{"formula": "CdTi", "sg": "P-6m2", "xc": "r2SCAN", "remark": "doubtful: two programs disagree under PBEsol", "bulk resistivity × MFP, c direction [10⁻¹⁶ Ω m²]": 394.9}
{"formula": "Ru5 Si4 Ta1", "sg": "P4/mmm, no. 123", "xc": "GAM", "cell volume per atom [Å3/atom]": 13}
{"formula": "Sr2NiAu3Zn4", "sg": "Amm2", "xc": "AM05", "E_form [eV atom⁻¹]": -0.4}
{"formula": "Al3 Cu6 Mo1 Ta2", "sg": "Cmmm, no. 65", "xc": "r2SCAN+rVV10", "density of states within about 0.4 eV of the Fermi energy [states/eV per atom]": 0.387, "mixing energy relative to TaCu2Al and MoCu2Al in the P4/mmm structure [meV/atom]": -21.29}
{"formula": "O3 Sc1 Y1", "sg": "R-3, no. 148", "case": "on the lattice of ScInO3", "xc": "HSE06", "calculated band-gap energy [eV]": 6.3, "measured": "O3 Sc1 Y1 (phase not stated): band gap 5.8 eV (film, co-sputtered on Ge)"}
{"formula": "Ca2 Pt3 Sn1", "sg": "R-3m, no. 166", "xc": "SevenNet-l3i5 (machine-learned potential)", "bulk modulus [GPa]": 115}
{"formula": "Cu1 Ti1 Zr2", "sg": "P4/mmm, no. 123", "case": "+2% biaxial strain in the (100) plane", "xc": "PBEsol", "cell volume per atom [Å3/atom]": 19}
{"formula": "Ge1 S1", "sg": "Pmn2_1, no. 31", "xc": "rVV10", "cell volume per atom [Å3/atom]": 22, "measured": "Ge1 S1 (Pnma): volume 20.54 Å³/atom (diffraction)"}
{"formula": "C1 Si6 Sn1", "sg": "P3m1, no. 156", "xc": "LDA", "density of states within about 0.2 eV of the Fermi energy [states/eV per atom]": 0.175}
{"formula": "MgTe", "sg": "Fm-3m", "xc": "r2SCAN0", "calculated band-gap energy [eV]": 2.1, "measured": "MgTe (phase not stated): band gap 3.6 eV"}
{"formula": "Mo1 N1 Sc1 Sn1", "sg": "P-6m2, no. 187", "xc": "r2SCAN", "E_form [eV atom⁻¹]": -0.8}
{"formula": "Ge1 Ir1 V6", "sg": "Pm-3, no. 200", "xc": "r2SCAN", "unit-cell edge length a [Å]": 4.748, "calculated density [g/cm3]": 8.853, "⟨dNN⟩ [Å]": 2.426}
{"formula": "Bi1 Mn4 Ni4 Sb3", "sg": "P-43m, no. 215", "xc": "r2SCAN", "E_form [eV atom⁻¹]": -0.3}
{"formula": "La4Hg3Zn", "sg": "P4/mmm", "case": "at 8 GPa", "xc": "r2SCAN", "unit-cell edge length a [Å]": 3.711, "c [Å]": 14.84, "calculated density [g/cm3]": 9.934, "⟨dNN⟩ [Å]": 3.191, "mean bond length between the Hg site and its 14 nearest neighbours [Å]": 3.459}
{"formula": "Nb2Co2GaBi", "sg": "I-42d", "xc": "PBEsol", "second-order elastic constant C33 [GPa]": 293.7, "second-order elastic constant C44 [GPa]": 70.92, "maximum phonon frequency at Γ (simulation cell) [cm⁻¹]": 288.1, "polycrystalline Poisson's ratio ν (Hill average)": 0.291, "longitudinal sound speed in the polycrystalline material [km s⁻¹]": 5.329, "aggregate shear-wave velocity VS [km s⁻¹]": 2.895}
{"formula": "Mg2AlB6", "sg": "R-3m", "xc": "BEEF-vdW", "density of states within about 0.4 eV of the Fermi energy [states/eV per atom]": 0.170, "mixing energy relative to AlB2 and MgB2 in the P6/mmm structure [meV/atom]": -22.26}